First-principles data

* trigonal Ba$_{2}$PdCl$_{2}$ [P$\bar{3}$m1]: PBE theoretical density 4.33 g/cc, energy relative to competing phases 126 meV per atom, cohesion energy 3.75 eV atom⁻¹
* monoclinic Tl$_{2}$PbHfSe$_{4}$ [C2/c]: HSE06 calculated electronic band gap 1.03 eV
* monoclinic AgPbAuS$_{2}$ [C2/c]: r²SCAN+rVV10 E$_{f}$ -0.30 eV atom⁻¹
* monoclinic K$_{4}$HgO$_{3}$ [C2/m]: r2SCAN E$_{f}$ -1.14 eV atom⁻¹
* monoclinic U$_{4}$Si$_{3}$ [C2/m]: r2SCAN largest atomic magnetic moment 1.31 μB, μ$_{0M}$ 0.00 T, absolute spin polarisation at the Fermi level 0.0 %, energy advantage of parallel spin alignment over the best alternative arrangement -16 meV per magnetic atom
* tetragonal sodium hydrogen fluoride [I4/mcm]: HSE06 calculated minimum direct band gap 9.25 eV, theoretical density 2.59 g/cc, energy relative to competing phases 43 meV per atom [experiment: NaHF2 (R-3m): density = 2.14 g/cm³]
* tetragonal ScCo$_{2}$C$_{2}$ [I4/mmm]: r2SCAN magnetic moment 0.00 Bohr magnetons per atom
* KNi4F12 [R-3]: r²SCAN+U calculated minimum direct band gap 0.88 eV
* monoclinic NaRuAs [P2$_{1}$/c]: r2SCAN theoretical density 5.91 g/cc, energy relative to competing phases 276 meV per atom, cohesion energy 3.64 eV atom⁻¹, electronic density of states at the Fermi level N(E$_{F}$) 0.15 per eV per atom
* cubic yttrium hexaboride [Pm$\bar{3}$m]: PBE bulk modulus B 173 GPa [experiment: bulk modulus = 165.9 GPa (cubic CaB6-type, 300 K, synchrotron X-ray diffraction in diamond anvil cell)]
* monoclinic AlSi$_{2}$P$_{5}$ [Cc]: r2SCAN theoretical density 2.92 g/cc, energy relative to competing phases 46 meV per atom, cohesion energy 3.99 eV atom⁻¹, electronic density of states at the Fermi level N(E$_{F}$) 0.05 per eV per atom
* La2HgF8 [Immm]: HSE06 calculated electronic band gap 5.57 eV